Computed values

Task: estimate the GW (G₀W₀@r2SCAN) result for beta-CdP2 (P43212) (start: r²SCAN).
Answer: theoretical band gap Eg 2.2 eV
In experiments on it, the band gap is 2.02 eV (single crystal, 293 K).

Task: estimate the DFT (r2SCAN) result for W5B18P (P3m1).
Answer: theoretical band gap Eg 0.0 eV

Task: estimate the r2SCAN+rVV10 result for Cd(SH)Br (Pmn21).
Answer: theoretical band gap Eg 2.3 eV

Q: What does hybrid DFT (HSE06) give for Zn4B6O12Se (I-43m)?
A: The theoretical band gap Eg is 6.2 eV.
In experiments on it, the band gap is 4.42 eV (optical).